Simulation summary

Ge5SiN8 (Pm), -2% uniaxial strain along [001]; MACE-MPA-0 (machine-learned potential); atomic volume: 12.2 A^3/atom
tetragonal ZrMoC2 (P4/mmm, No. 123), at the lattice parameters of TaMoC2; r²SCAN; average DOS within approximately ±0.2 eV of the Fermi level: 0.376 states/eV per atom; mean Fermi velocity ⟨vF⟩: 6.938 10⁵ m/s; VRH shear modulus G: 221.6 GPa; modulus of elasticity (Hill average): 554.2 GPa; C11: 652.5 GPa; C12: 320.4 GPa
Sb3GaSe4Te2, two-dimensional structure, in-plane strain: +1.5%, biaxial; PBE0@PBE (remark: doubtful); electron affinity: 4.28 eV
La2TaAsO8 (Cm), -3% biaxial strain in the (001) plane, other dimensions held; PBE; strain energy per atom: 22.88 meV/atom; ⟨σ∥⟩ (tension positive): -9.879 GPa
trigonal WMo2 (P-3m1, No. 164); r²SCAN; atomic volume: 15.7 A^3/atom
MnS (P63/mmc); WC; highest spin moment of any atom: 3.839 Bohr magnetons [lab value: MnS (α, Fm-3m): ordered moment = 5 μB (for Mn, low temperature, neutron diffraction)]
rhombohedral RuCu3 (R-3m, No. 166); PET-OMat-S (machine-learned potential); VRH shear modulus G: 68.79 GPa; modulus of elasticity (Hill average): 181.7 GPa; C11: 295.5 GPa; C12: 133.7 GPa; C13: 97.83 GPa; C33: 276.2 GPa
cubic TaSTe (F-43m, No. 216); PET-MAD-S 1.6 (machine-learned potential); formation energy from the elements: -0.80 eV per atom
orthorhombic RuCo2PdSi8 (Pmmm, No. 47), under 16 GPa pressure; PBE; average DOS within approximately ±0.4 eV of the Fermi level: 0.295 states/eV per atom
wurtzite aluminum nitride, (0001) biaxial strain, ε = -1.5%; PBE+D4; atomic volume: 10.1 A^3/atom [lab value: unstrained AlN (P63mc): volume = 10.43 Å³/atom (diffraction)]
marcasite-type osmium diphosphide (Pnnm, No. 58), under uniaxial strain of +1.6% in the [010] direction; PBE; lowest optical-branch frequency at the BZ center (negative for an imaginary mode): 150.5 cm⁻¹
orthorhombic CdSbSnBr (Pmmn, No. 59), under uniaxial strain of -0.75% in the [010] direction; SevenNet-l3i5 (machine-learned potential); strain energy per atom: 0.121 meV/atom; axial stress under uniaxial loading (tensile positive): -0.176 GPa
rhombohedral InBSb2 (R3m, No. 160), under 3 GPa pressure; AM05; atomic volume: 24.3 A^3/atom
rock-salt scandium nitride, under biaxial strain of +3% in the (001) plane, other dimensions fixed; B3LYP; computed direct gap Eg,dir: 2.475 eV [lab value: unstrained ScN (rock-salt, Fm-3m): smallest direct gap = 2.1 eV]
orthorhombic TaMo5 (Cmmm, No. 65), under biaxial strain of +2% in the (001) plane, other dimensions fixed; PBE; average distance from each atom to its closest neighbor: 2.770 Å; shortest Mo–X distance (X in the first shell): 2.756 Å; longest Mo–X distance (X = first-shell neighbor): 3.277 Å
trigonal In3AlGa2P6 (P31m, No. 157), (0001) biaxial strain, ε = -2%; PBEsol (remark: doubtful); effective mass of electrons: 0.32 m_0
TiNbCSi (R3m); SevenNet-l3i5 (machine-learned potential); bulk modulus K: 157 GPa
trigonal Sc2YN3 (P-3m1, No. 164), (0001) biaxial strain, ε = -0.5%; PET-OMat-S (machine-learned potential); atomic volume: 12.5 A^3/atom
monoclinic MnSiCO (Cm, No. 8), (001) biaxial strain, ε = -1.5%; revTPSS; effective mass of electrons: 1.32 m_0
tetragonal YNi2Si2 (I4/mmm, No. 139), under 4 GPa pressure; MACE-MPA-0 (machine-learned potential); atomic volume: 14.7 A^3/atom [lab value: YNi2Si2 (I4/mmm) at ambient pressure: volume = 14.97 Å³/atom (diffraction)]
cubic CoCuRh4O8 (F-43m, No. 216), under uniaxial strain of -2.25% in the [001] direction; PBEsol; total magnetic moment per atom: 0.25 Bohr magnetons per atom
monoclinic PtNi3GeSi3 (Pm, No. 6), under 3 GPa pressure; PBEsol; a: 5.222 Å; cell parameter along the b axis: 3.428 Å; unit-cell parameter c: 5.698 Å; D_calc: 8.597 g/cm3; average distance from each atom to its closest neighbor: 2.308 Å; shortest Pt–X distance (X in the first shell): 2.357 Å
hexagonal ordered Sc0.875Ga0.125N (P-6m2, No. 187); LAK; harmonic average of the effective mass of holes over crystal directions: 0.359 m_0
monoclinic Pb7S6Se (C2/m, No. 12), under uniaxial strain of +1% in the [001] direction; CHGNet 0.3.0 (machine-learned potential); strain energy per atom: 0.112 meV/atom; axial stress under uniaxial loading (tensile positive): 0.161 GPa